(010)-oriented orthorhombic HfWO$_{4}$ surface [Cmmm, No. 65], slab thickness = 6.9 Å by LDA => electronic density of states near the Fermi level (within about 0.2 eV) 0.735 states/eV per atom
(100)-oriented tetragonal Ti$_{4}$NbN$_{5}$ surface [I4/m, No. 87], slab thickness = 6.8 Å by PBE => average nearest-neighbor distance 2.003 Å, separation of the film's two opposite outermost atomic planes 6.014 Å, minimum distance between any two atoms 1.922 Å
(0001)-oriented hexagonal NaBi$_{3}$ surface [P6$_{3}$/mmc, No. 194], slab thickness = 11.2 Å by PBEsol => electronic density of states near the Fermi level (within about 0.2 eV) 0.653 states/eV per atom
monoclinic In$_{3}$Ga$_{3}$As$_{2}$P$_{4}$ [Cm, No. 8] by GFN1-xTB (tight binding) => compression modulus 67 GPa
Sr2HfZrO6 [Pmna], neutral Zr-on-Hf antisite, 40-atom cell, from the pure elements by SevenNet-0 (machine-learned potential) => E$_{f}$ 0.78 eV
Bi$_{3}$SbTeSe$_{5}$, 2D form by LDA => enthalpy of mixing from the two-dimensional end members Bi$_{3}$SbTe$_{6}$ and Bi$_{3}$SbSe$_{6}$ of the same structure type 25.81 meV atom⁻¹
orthorhombic WMoTe$_{4}$ [Pmn2$_{1}$, No. 31] by PBE+D3(BJ) => length of lattice vector a 3.488 Å, b 6.288 Å, cell length c 13.44 Å, density ρ 8.904 g/cc, average nearest-neighbor distance 2.740 Å, average layer-to-layer distance 6.718 Å
(001)-oriented scheelite-type zirconium germanate surface, slab thickness = 10.5 Å by PBE => E$_{vac}$ − E$_{CBM}$ 3.58 eV
orthorhombic HfZrTi$_{2}$O$_{8}$ [Pmm2, No. 25], neutral interstitial O, 48-site supercell by PBEsol (remark: doubtful: the cells may differ in a second way, such as a distortion that only some of them made, so their differences needn't come from the stated change) => maximum host-atom displacement 0.724 Å
trigonal Hf$_{3}$Zr$_{2}$S$_{5}$Te$_{5}$ [P3m1, No. 156], I substitutional on Te (site 3 of 5), dopant: I, 20% by LDA => electronic density of states near the Fermi level (within about 0.4 eV) 0.352 states/eV per atom
Ta2O5 [Cmmm], N substituting for O (site 2 of 3), 5% N by mBJ => cell spin magnetic moment 1 Bohr magnetons, maximum local spin moment 0.600 Bohr magnetons
zinc-blende GaAs [F-43m], (110) surface, 10.2 Å film by LDA (remark: doubtful: it includes the strain energy of another functional's geometry) => surface energy σ 0.78 J m⁻²; vs experiment: surface energy = 0.86 J/m² (zinc-blende, (110) face)
cubic Zr (zirconium) [Fm-3m, No. 225], (001) slab, slab thickness = 9.1 Å by r2SCAN => electron work function 3.91 eV; vs experiment: Zr (P63/mmc): work function = 4 eV (polycrystal, preferred literature value)
CuCrO2 [C2/m], neutral Cu vacancy, 32-atom cell, from the pure elements by PBEsol => E$_{f}$ 0.66 eV
orthorhombic CoNiB [Fmmm, No. 69] by PBE => net magnetic moment μ 0.21 Bohr magnetons per atom
(010)-oriented ferroelectric orthorhombic hafnia surface, slab thickness = 10.1 Å by HSE06@PBE => calculated VBM–CBM gap 5.24 eV; vs experiment: bulk HfO2 (phase not stated): band gap = 5.8 eV (approximate value)
orthorhombic NbTiGe$_{2}$ [Cmmm, No. 65] by PBE => E$_{form}$ -0.35 eV/atom
CaF2-type nickel disilicide, neutral Ni vacancy, 24-site supercell by AM05 => electronic density of states near the Fermi level (within about 0.4 eV) 0.286 states/eV per atom
monoclinic In$_{6}$Se$_{5}$S [Cm, No. 8] by PBE+D3(BJ) => E$_{form}$ -0.51 eV/atom
Co2HfSi2 [I4/mmm] by PBE => electronic density of states near the Fermi level (within about 0.2 eV) 0.529 states/eV per atom
rhombohedral In$_{3}$GaO$_{6}$ [R3, No. 146], Si substitutional on Ga, 1-in-4 replacement by PBE => length of lattice vector a 5.447 Å, cell length c 14.43 Å, mean distance between the dopant and its 6 nearest neighbours 1.867 Å, relative change in volume per atom -0.427 %
CdI2-type tin(IV) selenide, 2D form, thickness of 4 layers by r²SCAN+D3(BJ) => cleavage energy E$_{cl}$ 0.31 J m⁻²
(11-20)-oriented hexagonal VMoN$_{2}$ surface [P6$_{3}$/mmc, No. 194], slab thickness = 6.9 Å by PBE (remark: doubtful: it includes the strain energy of another functional's geometry) => surface energy σ 2.60 J m⁻²
Sb$_{2}$SeTe$_{2}$, S substitutional on Se in a sheet, 1-in-7 replacement by PW91 (remark: doubtful) => E$_{vac}$ − E$_{CBM}$ 4.31 eV
orthorhombic TiO$_{2}$ (titania) [Pnma, No. 62], (010) slab, slab thickness = 5.7 Å by PBE => calculated VBM–CBM gap 3.44 eV; vs experiment: bulk TiO2 (I41/amd): band gap = 3.4 eV
V2Pt5NiSi8 [Pm] by r2SCAN => density ρ 9.723 g/cc, average nearest-neighbor distance 2.405 Å, length of lattice vector a 5.483 Å, b 6.882 Å, cell length c 6.159 Å, lattice angle β of the conventional cell 90.23 deg
monoclinic CaCdI$_{4}$ [P2/m, No. 10], 2D form, thickness of 2 layers by PBE+D3(BJ) => m$_{e}$* 0.45 mₑ
hexagonal SrAlSi [P-6m2, No. 187], neutral antisite Al on the Si sublattice, 24-site supercell by PBE => electronic density of states near the Fermi level (within about 0.4 eV) 0.378 states/eV per atom
C [Fd-3m] by r2SCAN => length of lattice vector a 3.560 Å, density ρ 3.536 g/cc, average nearest-neighbor distance 1.542 Å, average distance between C and its 4 nearest neighbours 1.542 Å; vs experiment: a = 3.567 Å (diamond, natural diamond), density = 3.51 g/cm³ (cubic)
Sc2S2Se [I-4m2], (100) surface, 7.5 Å film by r²SCAN+D3(BJ) => E$_{vac}$ − E$_{CBM}$ 5.11 eV
Cd3SSe2 [Cmc21] by PBE => m$_{h}$* (harmonic average over directions) 0.222 mₑ
trigonal In$_{3}$AlGa$_{2}$P$_{3}$As$_{3}$ [P31m, No. 157] by r2SCAN => mean atomic volume 24.2 Å^3/atom